Compound, Space group, System, Functional, Remark, Result, lab value
Zn₃S₂Te, No. 160, "neutral tellurium monovacancy, 24-atom simulation cell", GGA-PBEsol, -, calculated widest gap near the Fermi level 0.632 eV; calculated gap between filled and empty levels 0.632 eV, -
β-CuCNS, No. 186, -, TASK, -, calculated widest gap near the Fermi level 2.510 eV; calculated gap between filled and empty levels 2.510 eV, band gap = 3.6 eV
RbCuO, I4/mmm, -, PBEsol0, -, calculated widest gap near the Fermi level 3.418 eV; calculated gap between filled and empty levels 3.418 eV, -
CaV2O6, C2/m, "Ta substituting for Ca, 16.7% Ta", HSE, doubtful, calculated widest gap near the Fermi level 2.442 eV, -
layered lithium niobite, -, "tantalum on the lithium site, substitution level 1/8", GGA-PBEsol, -, calculated widest gap near the Fermi level 1.013 eV; calculated gap between filled and empty levels 0.000 eV, -
beta-SeO2, Pmc21, "Fe substituting for Se (site 2 of 2), 1 in 8", evGW0@r2SCAN, -, calculated widest gap near the Fermi level 3.471 eV; calculated gap between filled and empty levels 3.471 eV, -
Cs2AgVS4, Fddd, "Ti substituting for V, 1 in 4", DSH, "doubtful: a hybrid seldom loses a moment, so this one has probably kept a false state from its start", calculated widest gap near the Fermi level 2.813 eV; calculated gap between filled and empty levels 0.000 eV; net spin moment of the cell 0.000 μB; largest spin moment on one atom 0.065 μB, -
KLaO₂ (potassium lanthanum oxide), No. 194, "neutral oxygen monovacancy, 32-atom simulation cell", GGA-PBEsol, -, calculated widest gap near the Fermi level 2.716 eV; calculated gap between filled and empty levels 0.340 eV, -